DFT results

UMn₂Sn₂ [#139] | r2SCAN meta-GGA (remark: not the ground state) | magnetization M 2.17 μB/atom
Zr₈Co₃Cu [#21] | EAM (force field) | volume per atom 18.1 Å3/atom
L12 CrPt₃ | r2SCAN meta-GGA | calculated electronic band gap 0.00 eV
V₃C [#62] | PET-OMAD-S (machine-learned potential) (remark: doubtful: it relaxed to a cell whose proportions differ from the given one's by over 8%) | Debye characteristic temperature from elastic data 611.3 K
Pb₇HgSe₇Te [#156] | r2SCAN meta-GGA | heat of formation -0.45 eV atom⁻¹
Lu₄NO₃ [#221] | vdW-DF-C09 | volume per atom 12.7 Å3/atom
Ag2HgGeSeTe3 [Cm], Cm order with 50% unlike pairs | DFT (PBEsol) | density of states N(E) averaged over approximately E_F ± 0.4 eV 0.164 states/eV per atom
FeMo [Pm-3m] | DFT (PBEsol) | heat of formation 0.17 eV atom⁻¹
IrNi₆Cu [#123] | DFT (PBEsol) | heat of formation 0.03 eV atom⁻¹
L12 Pt₃Sn [#221], +3.6% [110]/[001] shear strain | HISS | calculated electronic band gap 0.00 eV
C12H10Br2ZnN2O4 [P-1] | GW (G₀W₀@r2SCAN) | calculated electronic band gap 4.52 eV
ordered Hf₀.₅Zr₀.₅Se₁.₇₅Te₀.₂₅ [#6], under uniaxial strain of +1.5% in the [100] direction | r2SCAN+D3(BJ) | volume per atom 26.4 Å3/atom
Ba2CaMoO6 [I4/m] | SCAN+rVV10 | heat of formation -3.07 eV atom⁻¹
AuInS2 [Pna21] | PET-OMat-S (machine-learned potential) | lowest zone-centre optic mode frequency (negative when imaginary) 33.59 cm-1
PdNb2S6 [C2/m], +1.2% biaxial strain in the (010) plane | vdW-DF2 | density of states N(E) averaged over approximately E_F ± 0.2 eV 0.158 states/eV per atom | strain energy per atom 1.899 meV per atom | mean in-plane stress (negative in compression) 1.096 GPa
C₂H₂N₆O₄ [#14], at 2 GPa | DD-PBE0 | calculated smallest direct gap 6.477 eV
TaPtS₄ [#10], at 1 GPa | r2SCAN+D3(BJ) | a-axis lattice constant 5.551 Å | unit-cell edge length b 3.498 Å | lattice parameter c 5.983 Å | theoretical density 7.208 g/cm^3 | nearest-neighbor distance averaged over all atoms 2.418 Å | minimum distance from Pt to its nearest neighbors 2.414 Å
AlAsSiS [#156], +0.5% (0001) biaxial strain | rMGGAC | hole effective mass (harmonic mean over directions) 0.620 m0 | median optical transition energy 5.676 eV
rocksalt GaN [#225], +1.5% (110) biaxial strain | DFT-LDA | volume per atom 9.4 Å3/atom [lab value: unstrained GaN (P63mc): volume = 11.52 Å³/atom (diffraction)]
FeCo [#166], constrained to the FePt lattice | rMS-RPBEl | density of states N(E) averaged over approximately E_F ± 0.2 eV 0.949 states/eV per atom | average band velocity magnitude at E_F 3.079 10⁵ m/s | spin polarization near the Fermi level -67.86 % | highest spin moment of any atom 3.013 Bohr magnetons [lab value: unstrained Fe0.5Co0.5 (B2, Pm-3m): ordered moment = 3 μB (for Fe, ordered alloy, approximate value, polarised neutron diffraction)]
C₁₀H₄Cl₂N₂S [#2], at 3 GPa | DFT-LDA (remark: doubtful) | effective mass of electrons 1.85 m0
Ga₂B₂N₃As [#156], at 4 GPa | rev-vdW-DF2 | volume per atom 11.6 Å3/atom
V₂FeCo₃ [#5], +1.5% (001) biaxial strain | DFT (PBEsol) | magnetization M 0.56 μB/atom
beta-O [R-3m], -2% biaxial strain in the (0001) plane | DFT-LDA | volume per atom 13.9 Å3/atom